At the LDA level, Hf2VCN2 (Immm, no. 71) (remark: doubtful: it includes the strain energy of another functional's geometry) shows a formation energy of -1.67 eV/atom.

According to PBEsol, HfTi3O8 (Cm) has a hole mass (harmonic mean over directions) of 1.359 m_e.

At the PBE level, calcium sulphate (Pmn21, no. 31) (remark: doubtful: it includes the strain energy of another functional's geometry) shows a formation energy of -2.14 eV/atom. Measurements on CaSO4 (Cmcm) find a formation enthalpy of -1434 kJ/mol (high-temperature oxide melt solution calorimetry).

At the PBE+D3(BJ) level, NbWSe4 (P-6m2, no. 187) shows a density of states within about 0.2 eV of the Fermi level of 0.448 states/eV per atom.

At the MACE-MPA-0 (machine-learned potential) level, Si5CGe4 (R3m, no. 160) (+2% uniaxial deformation along [0001]) shows a volume of 19.8 Å³/atom.

According to PET-MAD-S 1.6 (machine-learned potential), wurtzite CdSe (P63mc) (started as Cmc21) has a volume of 28.9 Å³/atom. Measurements on it find a volume of 28.05 Å³/atom (diffraction).

At the PBE level, Ga2AlAs2Sb (Cm) (-0.75% uniaxial strain along [001]) shows an energy relative to the unstrained cell of 0.358 meV/atom and a uniaxial stress, positive in tension of -0.488 GPa.

At the PET-OMat-S (machine-learned potential) level, AgCuNiSn (Pmm2, no. 25) shows a formation energy of 0.02 eV/atom.

At the r2SCAN level, Pb3Sn5 (C222, no. 21) shows a lattice constant a of 3.236 Å, a lattice constant b of 8.420 Å, a lattice constant c of 17.22 Å, a density of 8.604 g/cm³ and a mean distance to the nearest neighbour of 3.086 Å.

At the optB88-vdW level, WMoS4 (P-6m2) (+1.2% uniaxial strain along [0001]) shows a volume of 18.7 Å³/atom.

At the TASK level, cesium hexaiodostannate(IV) double perovskite shows a computed smallest direct gap of 0.714 eV.

According to LDA, MgAl3B8 (Fmmm, no. 69) has a density of states within about 0.4 eV of the Fermi level of 0.108 states/eV per atom.